Simulation summary

We ran r²SCAN+U on Cs3CoCl5 (I4/mcm) and found that its cell volume per atom is 34.7 A^3/atom. When it is measured, the volume is 33.52 Å³/atom (diffraction).
When K₂SnO₂ (P2₁2₁2₁) is calculated with HSE06, the cell volume per atom is 22.2 A^3/atom.
We ran r2SCAN on YMgBC₂ (C2/m) (spin polarisation off) and found that its cell volume per atom is 13.8 A^3/atom.
We ran HSEsol on ordered Mg₀.₇₅Zn₀.₂₅Te (P4̄3m) and found that its cell volume per atom is 31.8 A^3/atom.
We ran r²SCAN+rVV10 on PbGa2O4 (Ama2) and found that its cell volume per atom is 14.7 A^3/atom. As measured, PbGa2O4 (Ama2) has a volume of 15.07 Å³/atom (diffraction).
When delafossite copper(I) ferrite (R3̄m) is calculated with PBE, the cell volume per atom is 11.6 A^3/atom. As measured, it has a volume of 11.41 Å³/atom (diffraction).
When Ba₃WB₂O₉ (Cm) is calculated with r2SCAN, the cell volume per atom is 15.1 A^3/atom.
When Pd₆In₂B (P6̄2m) is calculated with r2SCAN, the cell volume per atom is 15.2 A^3/atom.